Computed values

1. TaSiAs (#129), neutral vacant Si site (Va_{Si}), 24-atom host supercell: DFT-PBE DOS near EF (about ±0.4 eV) 0.315 states/eV per atom
2. WN (#186): MACE-MPA-0 (machine-learned potential) volume per atom 12.0 Å^3/atom; vs expt.: WN (P-6m2): volume 10.23 Å³/atom (diffraction)
3. Ti2TaCo3 (Cm), Nb substituting for Ta (11-fold site), 16.7% Nb: DFT-r2SCAN a 11.31 Å, unit-cell parameter b 3.668 Å, c-axis lattice parameter 7.735 Å, mean distance between the dopant and its 11 nearest neighbours 2.722 Å, relative variation of the volume per atom 0.051 %
4. cubic perovskite SrTaO3: DFT-PBEsol volume per atom 13.0 Å^3/atom